DFT results

Q: What does GGA-PBEsol give for the (110) Ir$_{2}$AuZn$_{3}$ surface (P4/mmm) (4.4 Å thick layer)?
A: The DOS within ~0.2 eV of E$_{F}$ is 1.040 states/eV per atom.

Task: estimate the r²SCAN result for a slab model of the (010) surface of CaZr$_{5}$N$_{6}$ (approximately 15 Å thick, {110} in cubic notation).
Answer: DOS within ~0.2 eV of E$_{F}$ 0.311 states/eV per atom

Q: What does GGA-PBEsol give for the (100) LaIrPdGa$_{2}$ surface (P4/nmm) (4.3 Å thick layer) (remark: doubtful)?
A: The DOS within ~0.2 eV of E$_{F}$ is 0.490 states/eV per atom.

Q: What does HISS give for AgInBi (Immm)?
A: The DOS within ~0.2 eV of E$_{F}$ is 0.358 states/eV per atom.

Q: What does DFT-LDA give for the (11$\bar{2}$0) Sr$_{2}$PdZn surface (R3m) (8.8 Å thick layer)?
A: The DOS within ~0.2 eV of E$_{F}$ is 0.481 states/eV per atom.

Task: estimate the HSE result for a 2D slab of NiSe (P$\bar{3}$m1) (thickness of 4 layers).
Answer: DOS within ~0.2 eV of E$_{F}$ 0.583 states/eV per atom

Q: What does PBEsol+SOC give for Heusler ErPd₂Sn?
A: The DOS within ~0.2 eV of E$_{F}$ is 2.044 states/eV per atom, the maximum site-projected spin moment is 2.428 μ_B and the maximum absolute local orbital moment is 3.347 μ_B.
In experiments on it, the ordered moment is 5.7 μB (for Er, rare-earth Mössbauer spectroscopy).

Q: What does HSE12s give for the (010) surface of Na6CdGe2 (C2/m) (10.4 Å film)?
A: The DOS within ~0.2 eV of E$_{F}$ is 0.201 states/eV per atom.

Task: estimate the r2SCAN+SOC result for the (010) CuTiGe surface (Pnma) (7.6 Å thick layer).
Answer: DOS within ~0.2 eV of E$_{F}$ 0.748 states/eV per atom

Task: estimate the HSE result for the (100) Hf$_{4}$Ru$_{3}$Ir surface (I4/mmm) (9.1 Å thick layer).
Answer: DOS within ~0.2 eV of E$_{F}$ 0.400 states/eV per atom

Task: estimate the HSE result for a slab model of the (10$\bar{1}$1) surface of Mg$_{2}$LaAs$_{2}$ (≈10-Å-thick layer with the outermost As substituted by Sb, indices in the ordered crystal's lattice basis).
Answer: DOS within ~0.2 eV of E$_{F}$ 0.421 states/eV per atom

Q: What does DFT-LDA give for CrMoCN (P3m1)?
A: The DOS within ~0.2 eV of E$_{F}$ is 0.396 states/eV per atom.

Q: What does HSE give for the (001) Au$_{5}$Ag$_{6}$Zn surface (Immm) (12.0 Å thick layer)?
A: The DOS within ~0.2 eV of E$_{F}$ is 0.210 states/eV per atom.

Q: What does GGA-PBEsol give for the (0001) Nb$_{2}$V$_{3}$Mo$_{2}$ surface (R$\bar{3}$m) (6.2 Å thick layer)?
A: The DOS within ~0.2 eV of E$_{F}$ is 0.970 states/eV per atom, the spin polarisation near the Fermi level is 12.63 % and the maximum site-projected spin moment is 1.115 μ_B.

Q: What does mBEEF give for a (110)-oriented Br₆Cs₂W surface (Fm3̄m, #225) (d_slab = 11.2 Å)?
A: The DOS within ~0.2 eV of E$_{F}$ is 1.564 states/eV per atom.

Q: What does WC give for a slab model of the (100) surface of Zr$_{2}$Sn (with a thickness of about 8 Å)?
A: The DOS within ~0.2 eV of E$_{F}$ is 1.296 states/eV per atom.